PBE gives MoRe (space group Cmm2) (at a pressure of 3 GPa) a cell length a of 3.126 Å, a lattice parameter b of 4.412 Å, a unit-cell edge length c of 13.28 Å, a calculated density of 15.35 g/cm^3, an average nearest-neighbour interatomic distance of 2.700 Å and a shortest center-to-vertex distance in the Mo coordination polyhedron of 2.704 Å. SevenNet-l3i5 (machine-learned potential) predicts that Ta2Co (space group I4/mcm) (biaxially strained by +2% in the (001) plane) has a cell volume per atom of 15.9 Å³/atom. As measured, unstrained Ta2Co (I4/mcm) has a volume of 15.49 Å³/atom (diffraction). PET-OMAD-S (machine-learned potential) gives diamond (C) a Hill-averaged shear modulus GH of 470.6 GPa, an E_Hill of 1030 GPa, a c11 of 958.8 GPa, a c12 of 156.4 GPa, a c44 of 523.5 GPa and a νH of 0.095. Experiment gives it a shear modulus of 540 GPa (diamond), a Young's modulus of 1000 GPa (diamond, 298 K), a C11 of 1076 GPa (diamond, single crystal, 298 K, adiabatic), a C12 of 125 GPa (cubic, single crystal), a C44 of 577.4 GPa (cubic, 298 K) and a Poisson's ratio of 0.07 (diamond, CVD). PBEsol gives Ta3Co8Al (space group C2/m) (at 3 GPa) a cell volume per atom of 11.7 Å³/atom.